Compound & Symmetry & Theory & Remark & Result & lab value \\
\hline
hexagonal BaAu5 & P6/mmm & HSE06 hybrid DFT & - & mean atomic volume 22.4 Å^3/atom & volume 21.23 Å³/atom (diffraction) \\
monoclinic CaSn2 & P2_1/m & BEEF-vdW & - & near-Fermi-level density of states (DOS, window half-width ≈ 0.4 eV) 0.584 states/eV per atom & - \\
trigonal ordered In0.5Ga0.5As & P3m1 & PET-OMAD-S (machine-learned potential) & - & enthalpy of formation -0.22 eV atom⁻¹ & - \\
ZrIrSb & F-43m & HSE06 hybrid DFT & - & elastic tensor component C44 85.97 GPa; Poisson's ratio ν_H in the Hill approximation 0.290; v_L (polycrystal) 5.101 km s⁻¹; transverse acoustic velocity v_T in polycrystalline form 2.776 km s⁻¹; θ_D from elastic constants 335.0 K & longitudinal speed of sound 4.479 km/s (polycrystal, 97% dense, 295 K, ultrasonic measurement), transverse speed of sound 2.486 km/s (polycrystal, 97% dense, 295 K, ultrasonic measurement), Debye temperature 297 K (polycrystal, 97% dense, from elastic constants, from ultrasonic sound speeds) \\
tetragonal MgLa4Al & P4/mmm & HSE06 hybrid DFT & doubtful & near-Fermi-level density of states (DOS, window half-width ≈ 0.2 eV) 0.982 states/eV per atom & - \\
Ca2Ti2SnSiO10 & C2 & B3PW91 & - & calculated electronic band gap 4.60 eV & - \\
trigonal Ga4PAsSb2 & P3m1 & DFT (PBEsol) & - & elastic tensor component C44 28.73 GPa; Poisson's ratio ν_H in the Hill approximation 0.262; empirical-model Hv 5.161 GPa; v_L (polycrystal) 4.499 km s⁻¹; transverse acoustic velocity v_T in polycrystalline form 2.554 km s⁻¹; θ_D from elastic constants 289.5 K & - \\
hexagonal Sc4SnC2Se & P-6m2 & r2SCAN meta-GGA & - & near-Fermi-level density of states (DOS, window half-width ≈ 0.2 eV) 0.206 states/eV per atom & - \\